DFT results

[r2SCAN] LaAg4Sc3S8 in P3m1, #156: formation energy per atom = -1.44 eV per atom
[r2SCAN+rVV10] NaZr2B5 in R-3m, #166: incompressibility = 105 GPa
[r2SCAN] Hf3NbSi6As2 in C2/m, #12: ρ = 7.91 g/cc, atomisation energy per atom = 5.57 eV per atom, Fermi-level density of states = 0.179 per eV per atom
[r2SCAN] Ti4Ge4AsTe3 in P4mm, #99: modulus of rigidity = 66 GPa, Young's modulus E = 161 GPa
[r2SCAN] Zr5CTe3 in P21/m, #11, spin-restricted: formation energy per atom = -0.82 eV per atom
[r2SCAN+U] CuBe3AlO5 in P63mc, (20-21) surface (remark: may be polar): surface energy σ = 1.53 J/m2
[r2SCAN] BaSrSc8Os6Sb2 in P4mm, #99: ρ = 8.39 g/cc, energy above the convex hull of competing phases = -2 meV atom⁻¹, atomisation energy per atom = 5.64 eV per atom, Fermi-level density of states = 0.53 per eV per atom
[r2SCAN] NiAl6TiO12 in R-3: average volume per atom = 8.9 Å^3/atom
[r2SCAN] HfTiPd2 in I4/mmm, #139, (100)-oriented surface: E_vac − EF = 3.94 eV
[HSE06] SrCa3Se4 in Pm-3m, #221: calculated energy band gap = 2.99 eV
[r2SCAN+rVV10] Sc2Zr3S9 in R-3m, #166: calculated energy band gap = 1.34 eV
[r2SCAN+rVV10] (SF6)(F2) in C2/c, (110) surface: surface energy σ = 0.08 J/m2
[r2SCAN] GdAg24InAl6F48 in P-1, #2 (remark: the magnetic order is undecided): max. atomic moment = 6.83 μB, saturation magnetization = 0.08 T, lowest energy among non-FM spin configurations, referenced to FM = 0.0 meV per magnetic atom
[r2SCAN] Li3Ta8Ru3Ir5Sn3Ge5 in R3m, #160: formation energy per atom = -0.55 eV per atom
[HSE06] Sr2WO5 in Pnma, #62: calculated energy band gap = 4.44 eV; vs experiment: Sr2WO5 (Pna21): band gap 4.0 eV (powder, UV-vis diffuse reflectance)
[r2SCAN+rVV10] Cs2Cu3InTe4 in Ibam: average volume per atom = 29.8 Å^3/atom
[r2SCAN] Ti3Ru6AlGe2 in Immm, #71: formation energy per atom = -0.81 eV per atom
[r2SCAN] RbCeSnSe4 in P4/nbm, (102) surface: surface energy σ = 0.16 J/m2
[r2SCAN+rVV10] WMoSe2S2 in P-6m2, #187: modulus of rigidity = 36 GPa, Young's modulus E = 89 GPa
[r2SCAN+rVV10] Ca6Zn2As2Se5 in R-3m, #166: incompressibility = 58 GPa
[r2SCAN+rVV10] Ba8Ga3 in C2/m, #12, (31-1)-oriented surface: surface energy σ = 0.50 J/m2
[r2SCANh] cobalt aluminate in Fd-3m, #227: average volume per atom = 9.4 Å^3/atom
[r2SCAN] Re5B6 in P63/mmc, #194: modulus of rigidity = 260 GPa, Young's modulus E = 630 GPa
[HSE06] CaAl2O4 in P63: calculated minimum direct energy gap = 5.99 eV